First-principles data

Experiment gives MgTa2O6 (P42/mnm) an optical gap of 4.28 eV (at an unstated temperature, from the absorption edge in transmission, on a single crystal). MgTa2O6 (P42/mnm) was studied in HSE06, where its theoretical least direct gap equals 4.48 eV. LiMnSe2 (P-3m1) was studied in G0W0 from PBEsol, where its lifetime of electrons at 2 eV by G0W0 from PBEsol equals 1.4 fs, its inelastic mean free path of electrons at 2 eV by G0W0 from PBEsol equals 0.3 nm, its inelastic mean free path of electrons at 5 eV by G0W0 from PBEsol equals 1.5 nm, its lifetime of holes at 2 eV by G0W0 from PBEsol equals 3.2 fs and its inelastic mean free path of holes at 2 eV by G0W0 from PBEsol equals 1.1 nm. Within r2SCAN, the RuTc3Sc2 (0001) surface (No. 194) is found to have a surface energy of 2.4 J/m2. BaAu2Ga2 (I4/mmm) was studied in r2SCAN+rVV10, where its theoretical band gap equals 0.0 eV.